First-principles data

TaNb₂C₃ (Immm, orthorhombic), Pb_Ta, +2% (001) biaxial strain ({110} of the parent cubic lattice), 1 out of 5 replaced; PET-OMAD-S (machine-learned potential); substitution energy E_sub: 7.2 eV
InS, sheet; DFT-HSE06; theoretical widest DOS gap near the Fermi level EF: 2.935 eV; theoretical HOMO-LUMO energy gap ΔEHL: 2.935 eV
Au2CuSn3 (P-3m1); PET-OMAD-S (machine-learned potential); E_f: -0.2 eV/atom
Co (cobalt) (Fm3̄m, cubic); DFT-PBEsol; mean atomic volume: 10 A^3/atom; vs experimental value: volume = 11.13 Å³/atom (diffraction)
In (indium), thin film exposing the (101̄1) face, ≈12-Å-thick layer; DFT-PBE; unit-cell edge length a: 3.549 Å; lattice constant b: 5.477 Å; mean nearest-neighbour (NN) spacing: 3.263 Å; thickness between the outermost atoms: 8.350 Å
ordered W₀.₅Mo₀.₅O₃ (Pm, monoclinic), ultrathin sheet, 2 monolayers; HSE06@PBE; theoretical bandgap energy: 2.2 eV
Ag, (111) film, about 12 Å thick, with Al for the outermost Ag; revPBE; WF: 4.2 eV
TeSe₁₁ (C2, monoclinic); rVV10; E_f: 0.0 eV/atom
Ni₂Cu₃Al₅ (010) surface (Cm, monoclinic), slab thickness = 4.0 Å; DFT-PBEsol; surface energy per unit area: 1.7 J/m^2
ordered W₀.₅Mo₀.₅S₂ (P6̄m2, hexagonal), neutral Wᵢ, 24-atom supercell, referenced to the pure elements; PBE+D3(BJ); defect formation energy: 2.5 eV
nitratine (sodium nitrate) (R3̄c, rhombohedral), Hg_Na, substitution level 1/8; SCAN (remark: doubtful: it includes the strain energy of another functional's geometry); substitution energy E_sub: 4.7 eV
ordered ZnSe₀.₆Te₀.₄ (100) surface (Imm2, orthorhombic), slab thickness = 6.2 Å; DFT-PBEsol; surface energy per unit area: 0.4 J/m^2
In4P2AsSb (R3m); DFT-PBE; theoretical HOMO-LUMO energy gap ΔEHL: 0.000 eV
ordered Al₀.₅Ga₀.₅Sb (P4̄m2, tetragonal); MACE-MPA-0 (machine-learned potential); maximum zone-centre phonon frequency ω_max of the modelled cell: 285.4 cm-1; enthalpy of mixing ΔH_mix from the F4̄3m end members GaSb and AlSb: -4.209 meV/atom
Si₃GeSn₂ (P3m1, trigonal), neutral Siᵢ, 24-atom supercell, referenced to the pure elements; DFT-PBE; defect formation energy: 2.5 eV
LaLuB₁₂ (Fm3̄m, cubic); SCAN (remark: doubtful: it includes the strain energy of another functional's geometry); enthalpy of mixing ΔH_mix from the Pm3̄m end members LuB₆ and LaB₆: 4.765 meV/atom
Pt2GeSi (Pmma), (100) surface, 9.9 Å film; DFT-r2SCAN; WF: 4.8 eV
scheelite-type lead tungstate (001) surface (I4₁/a, tetragonal), slab thickness = 12.3 Å; DFT-PBEsol; ionization energy: 7.3 eV
GeBiSbTe₄ (P2₁/m, monoclinic), ultrathin sheet, 2 monolayers; DFT (LDA); ionization energy: 4.9 eV
MgSe2O5 (Pbcn); DFT-PBE (remark: doubtful: it includes the strain energy of another functional's geometry); E_f: -1.3 eV/atom
TiMoN₂ (112̄0) surface (P6̄m2, hexagonal), slab thickness = 8.5 Å; PET-OMAD-S (machine-learned potential); surface energy per unit area: 2.8 J/m^2
CrCl₃ (chromium(III) chloride), Ti_Cr in a sheet, substitution level 1/8; revPBE; ionization energy: 5.4 eV
LiSrSbS₃ (001) surface (P2₁/c, monoclinic), slab thickness = 12.1 Å; DFT-PBE; electron affinity (EA): 3.2 eV
ZnInAlO₄ (112̄0) surface (R3m, rhombohedral), slab thickness = 8.2 Å; DFT-PBEsol (remark: doubtful: it includes the strain energy of another functional's geometry); surface energy per unit area: 1.4 J/m^2
NbCoSn (I4̄m2, tetragonal), Pt_Co, (001)-oriented, in-plane biaxial strain of -1.5%, 1 of 8 sites doped; DFT-PBE (remark: doubtful); total spin magnetic moment of the cell: 0.313 μB; largest local magnetic moment (spin contribution): 0.045 μB
ordered Ta₀.₅Nb₀.₅As₀.₅P₀.₅ (Pc, monoclinic); SevenNet-l3i5 (machine-learned potential); E_f: -0.8 eV/atom
TiSi₂ (titanium disilicide), thin film exposing the (001) face, about 11 Å thick, with hafnium in place of the outermost titanium; RPBE; WF: 3.4 eV
CdMg₄ZnO₆ (P1, triclinic); MACE-MPA-0 (machine-learned potential); mean atomic volume: 13 A^3/atom
In2CS (R3m), (11-20) surface, 3.8 Å film; DFT (LDA) (remark: doubtful: it includes the strain energy of another functional's geometry); surface energy per unit area: 0.8 J/m^2
AgPb₃ (Fm3̄m, cubic); SevenNet-l3i5 (machine-learned potential) (remark: doubtful: the cell and its end members may not have kept one structure); mixing energy relative to Pb and Ag in the Im3̄m structure: 54.52 meV/atom
Zn5S4Se (R3m), (11-20) surface, 3.8 Å film; DFT-PBEsol; ionization energy: 6.1 eV
CdI2-type tin diselenide; PBE+D3(BJ); unit-cell edge length a: 3.840 Å; lattice parameter c: 5.988 Å; mass density: 6.008 g cm⁻³; mean nearest-neighbour (NN) spacing: 2.730 Å; mean interlayer distance: 5.988 Å; vs experimental value: a = 3.799 Å (CdI2 type (C6)), density = 6.01 g/cm³ (trigonal)